Computed values

OFR2 gives LaNi4Ag (F-43m) a formation energy of -0.18 eV per atom.

PBEsol gives Ti4Rh (R-3m) a formation energy of -0.38 eV per atom.

PBEsol predicts that BaO2 (barium peroxide) (I41/amd) (remark: doubtful: a missing or small moment may come from starting with too little spin, or none) has a formation energy of -1.05 eV per atom. Experimentally, BaO2 (I4/mmm) has a formation enthalpy of -634.2 kJ/mol (298 K, Kubaschewski thermochemical tables).

WC gives K4InBr5 (I4/m) (remark: doubtful: it includes the strain energy of another functional's geometry) a formation energy of -1.61 eV per atom.

optB86b-vdW gives AsTeS2 (P1) (remark: doubtful: it includes the strain energy of another functional's geometry) a formation energy of -0.09 eV per atom.

r2SCAN predicts that Al2SbBi (I-42d) has a formation energy of -0.13 eV per atom.

LDA gives La4InAgS8 (F-43m) (remark: doubtful: it includes the strain energy of another functional's geometry) a formation energy of -1.60 eV per atom.

r2SCAN gives Ca2FeO2F2 (I4/mmm) a formation energy of -3.08 eV per atom.

PET-OMAD-S (machine-learned potential) predicts that CuAuCdSnTe4 (I-4) has a formation energy of -0.12 eV per atom.

PET-OMat-S (machine-learned potential) gives Al4GaP4As (Imm2) a formation energy of -0.55 eV per atom.

r2SCAN predicts that Zr6AuAg (Pm-3) has a formation energy of -0.20 eV per atom.

rev-vdW-DF2 gives Ta3Ge2Si4 (C222) (remark: doubtful: it includes the strain energy of another functional's geometry) a formation energy of -0.32 eV per atom.

HSE06 gives NaCa2SbO (P4/mmm) a formation energy of -1.72 eV per atom.

r2SCAN predicts that Rb4Sr4AsPBi2 (I4mm) has a formation energy of -0.89 eV per atom.

PET-MAD-S 1.6 (machine-learned potential) gives Li2PbGeS4 (I-42m) a formation energy of -0.98 eV per atom.

PBEsol predicts that SrPbHf2S4O2 (Imm2) has a formation energy of -1.98 eV per atom.

RPA@r²SCAN gives SrPtSi3 (I4mm) (remark: doubtful: it includes the strain energy of another functional's geometry) a formation energy of -0.61 eV per atom.

r2SCAN gives NiCu2 (P-3m1) a formation energy of 0.02 eV per atom.

rVV10 gives Ag2WSe4 (I-42m) a formation energy of -0.15 eV per atom.

r2SCAN predicts that PtTe5 (Cmmm) (remark: doubtful: it includes the strain energy of another functional's geometry) has a formation energy of -0.14 eV per atom.

PBEsol predicts that In2GaAl3P6 (P3m1) has a formation energy of -0.39 eV per atom.

HSE06 gives ScAu4In (Cmmm) a formation energy of -0.54 eV per atom.

MACE-MPA-0 (machine-learned potential) predicts that VCrC (P3m1) has a formation energy of -0.29 eV per atom.

PBEsol predicts that Sc3PtGa5 (P-62m) has a formation energy of -0.84 eV per atom.